## Mn2BaP2 in I4/mmm
vdW-DF2 results
lattice parameter a: 4.059 Å
lattice constant c: 13.324 Å
experimental value: a = 4.038, c = 13.065 Å (ThCr2Si2-type tetragonal, 300 K, powder XRD)

## SmNaP2S6 in P21/c
r2SCANh results
formation energy per atom: -1.1 eV/atom

## ErFeO3 in Pnma
DFT (LDA) results
formation energy per atom: -2.8 eV/atom
experimental value: formation enthalpy -1397 kJ/mol, or -2.896 eV/atom (compiled experimental thermochemistry)

## B20 ReSi
rev-vdW-DF2 results
lattice parameter a: 4.788 Å
experimental value: a = 4.775 Å (FeSi type)

## orthorhombic CsPbBr3 in Pnma, on the r2SCAN+rVV10 structure
hybrid DFT (HSE06) results
calculated min. direct gap: 2.64 eV

## NaSb in P21/c
AM05 results
calculated band gap E_g: 0.4 eV
experimental value: band gap 0.82 eV

## BaCrO4 in Pnma
BLYP results
calculated band gap E_g: 2.8 eV
experimental value: band gap 2.63 eV

## L12 Rh3Th
DFT-PBEsol results
lattice parameter a: 4.071 Å
experimental value: a = 4.11 Å (AuCu3 type, polycrystal, 298 K, about 2% off stoichiometry, Rh-poor, X-ray powder diffraction)

## Sn7Ru3 in Im-3m
LAK results
lattice parameter a: 9.556 Å
experimental value: a = 9.353 Å (293 K, diffraction)

## rock salt KBr in Fm-3m
r2SCAN+rVV10 results
formation energy per atom: -2.0 eV/atom
experimental value: formation enthalpy -2.0323 eV/atom (298 K)

## wakefieldite (VCeO4)
r2SCAN0 results
orientation-averaged shear modulus G: 40.3 GPa
isotropic modulus of elasticity E: 109 GPa
Poisson's ratio (polycrystalline average): 0.355
elastic stiffness constant C11: 218 GPa
elastic stiffness constant C12: 39.3 GPa
elastic stiffness constant C13: 82.6 GPa

## Heusler SnHfNi2
LAK results
formation energy per atom: -0.3 eV/atom

## antifluorite Rb2O
vdW-DF3-opt2 results
calculated min. direct gap: 2.00 eV

## YAG (Al5Y3O12) in Ia-3d
DFT-PBE results
calculated min. direct gap: 4.58 eV
experimental value: optical gap 6.5 eV (295 K, absorption onset)

## hexagonal La2O2S in P-3m1
r2SCAN0 results
volume: 20 Å³ per atom
experimental value: volume 19.70 Å³/atom (diffraction)

## B20 PtAl in P213
HSEsol results
lattice parameter a: 4.844 Å
experimental value: a = 4.863 Å (FeSi type, powder XRD with LaB6 standard)

## Al5Co2 in P63/mmc
r2SCAN+D3 results
formation energy per atom: -0.4 eV/atom
experimental value: formation enthalpy -70 kcal/mol (298 K)

## tetragonal CeC2 in I4/mmm
PBE0 results
remark: in its own antiferromagnetic order
magnetization M: 0.0 Bohr magnetons per atom

## pyrite-type RhSe2, structure from r2SCAN relaxation
r2SCAN with its own U and V results
calculated band gap E_g: 0.0 eV
experimental value: RhSe2 (IrSe2 structure, Pnma): optical gap 0.6 eV (polycrystal, n-type)

## pyrite-type NiSe2 in Pa-3
HSE06+D3 results
remark: D3 may have made this false
volume: 18 Å³ per atom
experimental value: volume 17.65 Å³/atom (diffraction)

## farringtonite Mg3P2O8 in P21/c
PBE0 results
calculated band gap E_g: 7.8 eV

## B4 ZnO
optB86b-vdW results
formation energy per atom: -1.6 eV/atom
experimental value: formation enthalpy -85 kcal/mol (298 K)

## Ba3Ta2Se9 in P21/c
DFT (LDA) results
volume: 26 Å³ per atom
experimental value: volume 28.37 Å³/atom (273 K, diffraction)

## RhCeAs in Pnma
PBE+D3 results
lattice parameter a: 7.081 Å
length of lattice vector b: 4.348 Å
lattice constant c: 7.409 Å
experimental value: a = 7.535, b = 4.308, c = 7.365 Å (diffraction, on the paper's own axes)

## cubic NaClO3
DFT (LDA) results
remark: of the electrons alone, at long wavelengths
refr. index: 1.60
Δn: 0.000
experimental value: refractive index 1.5131 (G0_3, at 589 nm)

## L21-AlTiNi2
optB86b-vdW results
volume: 13 Å³ per atom

## livingstonite (HgSb4S8)
r2SCANh results
calculated band gap E_g: 2.2 eV
experimental value: band gap 1.6 eV (295 K, p-type)

## V6O13 in C2/m
r2SCAN+U results
orientation-averaged shear modulus G: 73.7 GPa
isotropic modulus of elasticity E: 194 GPa
Poisson's ratio (polycrystalline average): 0.318
elastic stiffness constant C11: 307 GPa
elastic stiffness constant C12: 144 GPa
elastic stiffness constant C13: 95.4 GPa

## Nb3Se5Cl7 in P21/m
HSEsol results
calculated band gap E_g: 2.1 eV
experimental value: band gap 1.49 eV (monoclinic, 300 K)

## β-CdP2 in P43212
B3LYP results
lattice parameter a: 5.410 Å
lattice constant c: 20.119 Å
experimental value: a = 5.29, c = 19.74 Å (tetragonal, ZnP2 type)

## modified-fluorite RuO2
LAK results
elastic stiffness constant C33: 410 GPa
elastic stiffness constant C44: 162 GPa
elastic stiffness constant C66: 162 GPa
experimental value: C44 144 GPa (Brillouin scattering)

## sphalerite-type CdTe
optB88-vdW results
lattice parameter a: 6.586 Å
experimental value: a = 6.481 Å